Simulation summary

1. W₃Mo₂S₅Se₅ (#8): HSE06+D3(BJ) computed maximum bandgap in the neighbourhood of the Fermi energy 1.494 eV, computed electronic gap between occupied and empty levels 1.494 eV
2. MgCdZn₄O₆ (#143): GW (G₀W₀@r²SCAN) computed maximum bandgap in the neighbourhood of the Fermi energy 1.970 eV, computed electronic gap between occupied and empty levels 1.970 eV
3. SrPbSn2O6 (Imm2): DFT (LDA) computed maximum bandgap in the neighbourhood of the Fermi energy 1.332 eV, computed electronic gap between occupied and empty levels 1.332 eV
4. Si₂Se, isolated sheet: hybrid DFT (HSE06) computed maximum bandgap in the neighbourhood of the Fermi energy 0.699 eV, computed electronic gap between occupied and empty levels 0.699 eV
5. Ga₃Al₃P₄As₂ (#115), neutral point defect Cuᵢ, 24 atoms/cell: r²SCAN+D4 computed maximum bandgap in the neighbourhood of the Fermi energy 0.818 eV, computed electronic gap between occupied and empty levels 0.000 eV
6. CdZnGeO₄ (#74): r²SCAN+SOC computed maximum bandgap in the neighbourhood of the Fermi energy 1.351 eV, computed electronic gap between occupied and empty levels 1.351 eV
7. In5As3S3 (Pm), N substituting for S (2-fold site), 1 in 9: hybrid DFT (HSE06) computed maximum bandgap in the neighbourhood of the Fermi energy 0.963 eV, computed electronic gap between occupied and empty levels 0.963 eV, net spin magnetic moment per cell 1 Bohr magnetons, max. atomic spin moment ms 0.809 Bohr magnetons
8. clinopyroxene MgGeO3 (C2/c), B substituting for Ge, 1 in 8: DFT-PBEsol (remark: doubtful) computed maximum bandgap in the neighbourhood of the Fermi energy 2.666 eV; vs measured: undoped MgGeO3 (Pbca): optical gap 5.68 eV (polycrystal, 295 K, diffuse reflectance)
9. MgC₂ (#136): rev-vdW-DF2 computed maximum bandgap in the neighbourhood of the Fermi energy 2.610 eV, computed electronic gap between occupied and empty levels 2.610 eV
10. thortveitite-type Sc₂Si₂O₇, point defect Pd(Sc), doped with 10% palladium: hybrid DFT (HSE06) computed maximum bandgap in the neighbourhood of the Fermi energy 2.740 eV, computed electronic gap between occupied and empty levels 2.740 eV, net spin magnetic moment per cell 1 Bohr magnetons, max. atomic spin moment ms 0.654 Bohr magnetons
11. Fe₃Al₂Si₃ (#2), point defect C(Si) (6-fold site), 1 out of 12: hybrid DFT (HSE06) computed maximum bandgap in the neighbourhood of the Fermi energy 1.061 eV, computed electronic gap between occupied and empty levels 1.061 eV; vs measured: undoped Fe3Al2Si3 (P-1): band gap 0.18 eV (polycrystal, Arrhenius plot of resistivity)
12. In2GaBP4 (Pm), As substituting for P (site 4 of 4), 1 in 16: EV93 computed maximum bandgap in the neighbourhood of the Fermi energy 0.517 eV, computed electronic gap between occupied and empty levels 0.517 eV
13. c-Zr₃N₄ (#220), point defect Ru(Zr), 1 out of 12: RS-DDH+SOC (remark: doubtful) computed maximum bandgap in the neighbourhood of the Fermi energy 0.632 eV; vs measured: undoped Zr3N4 (cubic Th3P4 type, I-43d): band gap 1.6 eV (direct; spectroscopy combined with theory, soft X-ray spectroscopy)
14. RaAl2Te4 (I422): SG4 computed maximum bandgap in the neighbourhood of the Fermi energy 1.424 eV, computed electronic gap between occupied and empty levels 1.424 eV
15. CaWO4 (P2/c), neutral Ar interstitial, 24-atom cell: DFT (r2SCAN) computed maximum bandgap in the neighbourhood of the Fermi energy 3.338 eV, computed electronic gap between occupied and empty levels 3.338 eV
16. SrAgO₂ (#12): hybrid DFT (HSE06) computed maximum bandgap in the neighbourhood of the Fermi energy 1.536 eV, computed electronic gap between occupied and empty levels 1.536 eV